DFT results

With MS0, we obtain for monoclinic GeSnS3Se (Pm, No. 6) (remark: doubtful) an electron effective mass of 0.54 m_e.
Calculations on monoclinic InAsS (P21/m, No. 11) with BEEF-vdW yield a lowest zone-centre optic mode frequency (negative when imaginary) of 43.73 cm^-1.
Calculations on orthorhombic Cs2CuCl (Cmcm, No. 63) with PET-MAD-S 1.6 (machine-learned potential) yield a Hill shear modulus of 5.97 GPa, a Hill-averaged Young's modulus of 15.08 GPa, a Poisson's ratio (Voigt–Reuss–Hill average) of 0.262, a longitudinal wave velocity of the polycrystalline aggregate of 2.278 km/s, a polycrystalline transverse sound velocity of 1.293 km/s and a Debye temperature from elastic constants of 122.8 K.
Calculations on CoNiSn4 (P4/mmm) with HISS yield a cell volume per atom of 18.9 Å³ per atom.
Calculations on cubic ZrPdNiGe (F-43m, No. 216) with mBEEF yield a cell volume per atom of 15.1 Å³ per atom.
With DFT-r2SCAN, we obtain for rhombohedral Pb3Ge11 (R3m, No. 160) (using the Sn3Ge11 cell parameters) an avg. NN distance rNN of 2.493 Å and a Pb-site bond length averaged over the 4 nearest neighbours of 2.634 Å.
Calculations on monoclinic BiOI (bismuth oxide iodide) (C2/m, No. 12) with MS-PBEl yield a calculated VBM–CBM gap of 1.51 eV. When BiOI (P4/nmm) is measured, the band gap is 1.86 eV.
Calculations on Au2Al2SeS3 (Cm) with DFT-PBEsol yield an enthalpy of formation of -0.58 eV atom⁻¹.
With r2SCAN+D3(BJ), we obtain for tetragonal K2Ca2AsP (P-4m2, No. 115) an enthalpy of formation of -0.84 eV atom⁻¹.
Calculations on TaW2CN2 (Amm2) with PET-OMAD-S (machine-learned potential) yield a bulk modulus of 350 GPa.
With PBEsol+DMFT, we obtain for cubic NiIn2 (Fm-3m, No. 225) (biaxially strained by +2% in the (001) plane) a calculated VBM–CBM gap of 0.00 eV.
With DFT (LDA), we obtain for black phosphorus (Cmce, No. 64) (-2.25% [100] uniaxial strain, lateral dimensions fixed) a calculated VBM–CBM gap of 0.00 eV. In the lab, unstrained P (orthorhombic layered black phosphorus, Cmce) shows a band gap of 0.3 eV (electrical measurements).
Calculations on monoclinic RbKAuAs (P21/m, No. 11) with DFT-r2SCAN (remark: doubtful) yield an orientationally averaged electronic relative permittivity εr,∞ of 6.219 and a directionally averaged long-wavelength refractive index of 2.494.
With r2SCAN+rVV10, we obtain for monoclinic AlBN2 (Pm, No. 6) (P = 10 GPa) (remark: without LO-TO splitting) a highest-frequency Γ mode without LO–TO splitting of 984 cm^-1.
Calculations on HfPt2 (Fmmm) with LAK yield a calculated VBM–CBM gap of 0.00 eV.
With DFT-r2SCAN, we obtain for cubic MgSc2Ir (Fm-3m, No. 225) a cell parameter a of 6.667 Å, a density ρ of 6.867 g/cm3 and an avg. NN distance rNN of 2.887 Å.
With DFT-r2SCAN, we obtain for GePb2Si2C4Sn (P1) a cell volume per atom of 16.2 Å³ per atom.
Calculations on Ti2VNi (P4/mmm) with DFT-HSE06 yield an elastic tensor component C44 of 58.10 GPa.
Calculations on rhombohedral Te2Se (R3m, No. 160) (biaxially strained by -1.2% in the (0001) plane) with r2SCAN+D3(BJ) (remark: without LO-TO splitting) yield a highest-frequency Γ mode without LO–TO splitting of 210 cm^-1.
Calculations on tetragonal Cu3PtGa4 (P4/mmm, No. 123) with DFT-PBEsol yield an enthalpy of formation of -0.13 eV atom⁻¹.
With DFT-r2SCAN, we obtain for monoclinic NiBi2 (C2/m, No. 12) a cell volume per atom of 24.1 Å³ per atom.
Calculations on tetragonal MgCd2ZnTe4 (P-42m, No. 111) with DFT (LDA) yield an electron effective mass of 0.08 m_e.
Calculations on tetragonal Zr3Pt3Ge2C (I-4m2, No. 119) with DFT (LDA) yield a reciprocal of the direction-averaged inverse hole effective mass of 0.323 m_e.
With GW (G₀W₀@HSE06), we obtain for rhombohedral BTO a calculated VBM–CBM gap of 4.21 eV. In the lab, BaTiO3 (tetragonal, P4mm) shows a band gap of 3.2 eV (approximate).
Calculations on orthorhombic Bi4Se3O4 (Amm2, No. 38) with SevenNet-0 (machine-learned potential) (remark: without LO-TO splitting) yield a highest-frequency Γ mode without LO–TO splitting of 374 cm^-1.
With DFT-PBEsol, we obtain for rhombohedral BeHgS2 (R3m, No. 160) a lowest zone-centre optic mode frequency (negative when imaginary) of 56.90 cm^-1.
With PET-OMat-S (machine-learned potential), we obtain for tetragonal Y4Ti4Ga3Ge (I4mm, No. 107) (remark: without LO-TO splitting) a highest-frequency Γ mode without LO–TO splitting of 241 cm^-1.
With TASK, we obtain for monoclinic GaVO4 (gallium vanadate) (P2/c, No. 13) (remark: doubtful) a reciprocal of the direction-averaged inverse hole effective mass of 1.191 m_e.
With MACE-MPA-0 (machine-learned potential), we obtain for ScMnFeCo3 (R3m) a Hill shear modulus of 56.19 GPa, a Hill-averaged Young's modulus of 146.8 GPa, an ω_max(Γ) of the simulation cell of 296.2 cm^-1, a mixing energy relative to ScMnFe4 and ScMnCo4 in the F-43m structure of -12.41 meV per atom, a Poisson's ratio (Voigt–Reuss–Hill average) of 0.306 and a longitudinal wave velocity of the polycrystalline aggregate of 5.381 km/s.
Calculations on monoclinic Ca3Tl3SeS2Cl3 (Cm, No. 8) (uniaxial [100] strain of +2%) with r2SCAN+rVV10 yield an E(ε) − E(0) of 1.497 meV per atom and an axial stress under uniaxial loading (tensile positive) of 0.860 GPa.
Calculations on orthorhombic NbW3 (Immm, No. 71) (P = 2 GPa) with DFT-r2SCAN yield a maximum first-shell W–neighbour separation r_max of 2.783 Å and a volumetric strain of -0.700 %.
Calculations on tetragonal Sc6HfZrCu4 (I4/mmm, No. 139) with SG4 yield a near-Fermi-level density of states (DOS, window half-width ≈ 0.4 eV) of 1.002 states/eV per atom and a mixing energy relative to Sc3HfCu2 and Sc3ZrCu2 in the P4/mmm structure of -0.028 meV per atom.